1. ordered In0.5Ga0.5Te [I222, #23], biaxial ε∥ = +1.2%, (001) plane: DFT-PBEsol atomic volume 28.6 Å³/atom
2. Ru2ZrBa3O9 [P6_3/mmc, #194], biaxial ε∥ = -2.4%, (0001) plane: PET-OMAD-S (machine-learned potential) atomic volume 13.2 Å³/atom; vs measured: unstrained Ru2ZrBa3O9 (P63/mmc): volume = 13.76 Å³/atom (diffraction)
3. PbSiP2 [R3m, #160], external pressure of 8 GPa: rVV10 atomic volume 22.3 Å³/atom
4. MgSiO3 [C2/m]: rigid-ion Morse (force field) atomic volume 9.5 Å³/atom; vs measured: MgSiO3 (Pbca): volume = 10.42 Å³/atom (diffraction)
5. δ-WC: DFT-PBE atomic volume 10.5 Å³/atom; vs measured: volume = 10.38 Å³/atom (300 K, diffraction)
6. VTiSi4 [F222, #22], external pressure of 1.5 GPa: DFT-PBEsol atomic volume 13.0 Å³/atom
7. Re3VZrHf [P6_3mc, #186], biaxial ε∥ = +3%, (0001) plane: DFT-PBEsol atomic volume 17.2 Å³/atom
8. Ni2CoSi6 [Immm, #71], biaxial ε∥ = -1%, (001) plane: MACE-MPA-0 (machine-learned potential) atomic volume 13.1 Å³/atom
9. GeC [Pm]: DFT (r2SCAN) atomic volume 12.5 Å³/atom
10. Zn2PdTi [P4/mmm, #123]: SevenNet-0 (machine-learned potential) (remark: doubtful: it relaxed to a cell whose proportions differ from the given one's by over 8%) atomic volume 15.2 Å³/atom
11. Co6WNb [P-6m2, #187], biaxial ε∥ = -1.2%, (0001) plane: DFT-PBEsol atomic volume 11.1 Å³/atom
12. Ga3AlAs4 [I-42m]: PBEsol+D3 atomic volume 22.8 Å³/atom
13. WMo2S6 [Cm], -1.5% uniaxial strain along [010]: GFN1-xTB (tight binding) atomic volume 17.2 Å³/atom
14. ordered Zn0.875Hg0.125S [P3m1, #156]: DFT-PBE atomic volume 21.0 Å³/atom
15. Li4Au2CdSn [R3m]: DFT-PBEsol atomic volume 16.5 Å³/atom
16. GaSbP6 [R3m, #160], biaxial ε∥ = +2%, (0001) plane: DFT-PBEsol atomic volume 19.0 Å³/atom
17. RuCaO3 [Imma, #74]: DFT-PBEsol atomic volume 11.2 Å³/atom; vs measured: RuCaO3 (Pnma): volume = 11.29 Å³/atom (diffraction)
18. Ge5Si2C [P3m1, #156], under uniaxial strain of -3% in the [11-20] direction: DFT-PBEsol atomic volume 19.1 Å³/atom
19. HgAg2GeS4 [I-4, #82]: PET-MAD-S 1.6 (machine-learned potential) atomic volume 23.3 Å³/atom
20. Co2Na3O4 [Cmcm, #63]: PBE+U atomic volume 13.3 Å³/atom
21. NbZrSr2O6 [I4/m, #87], biaxial ε∥ = +2.4%, (100) plane: DFT (LDA) atomic volume 13.4 Å³/atom
22. BaLiP [P-62m, #189]: DFT (LDA) atomic volume 24.4 Å³/atom
23. antifluorite Li2O, external pressure of 6 GPa: DFT-PBE atomic volume 8.0 Å³/atom; vs measured: Li2O (Fm-3m) at ambient pressure: volume = 8.22 Å³/atom (diffraction)
24. TiHfBaEuO6 [F-43m, #216], biaxial ε∥ = -1%, (001) plane: CHGNet 0.3.0+D3(BJ) (machine-learned potential) atomic volume 13.1 Å³/atom
25. Sb2Ga2PAs3 [R3m]: MACE-MPA-0 (machine-learned potential) atomic volume 28.7 Å³/atom
26. ordered InP0.5Sb0.5 [P3m1, #156], under uniaxial strain of +0.5% in the [0001] direction: DFT-PBE atomic volume 31.4 Å³/atom
27. Hf3WO8 [Pmmm], +3% biaxial strain in the (001) plane: CHGNet 0.3.0 (machine-learned potential) atomic volume 11.2 Å³/atom
28. CdPb3SeTe3 [Pmmm, #47], under uniaxial strain of -1.2% in the [010] direction: DFT-PBE atomic volume 32.4 Å³/atom
29. CuCs2F4 [I4/mmm, #139]: DFT (LDA) atomic volume 17.1 Å³/atom
30. arsenopyrite-type CoSb2, under uniaxial strain of +1% in the [100] direction: PET-MAD-S 1.6 (machine-learned potential) atomic volume 20.2 Å³/atom
31. W4S5Se3 [Pm]: optB88-vdW atomic volume 19.6 Å³/atom
32. FePdNi [Imm2]: DFT-PBEsol atomic volume 12.2 Å³/atom